First-principles data

r2SCAN+D3(BJ)-ATM predicts that Cl substituting for O (6-fold site) in KNbO3 (P4mm) (1 in 24) has a substitution energy of 2.97 eV.
PBEsol predicts that an Ag1 In1 S2(010) slab (No. 33) (4.1 Å thick layer) has a calculated minimum direct energy gap of 2.175 eV. In the lab, bulk Ag1 In1 S2 (Pna21) shows a band gap of 1.98 eV (300 K, polarized electroreflectance).